Simulation summary

According to HSE06 hybrid DFT, orthorhombic OsB2 (external pressure of 6 GPa) has a calculated band gap Eg of 0.00 eV. In experiments on OsB2 (orthorhombic, Pmmn) at ambient pressure, the band gap is 0 eV (metallic, no gap). At the HISS level, Ca2AlSi (Amm2) (on the lattice of Ca2GaSi) shows a calculated band gap Eg of 0.00 eV. At the DFT-LDA level, FeCo2AlC (P4/mmm) (-2% biaxial strain in the (100) plane) shows a calculated band gap Eg of 0.00 eV. According to DFT-LDA, NaLiZnS2 (sodium lithium zinc sulfide) (P3m1) has a calculated band gap Eg of 1.64 eV. Measurements on NaLiZnS2 (alloy, P-3m1) find a band gap of 3.41 eV (UV-Vis transmission).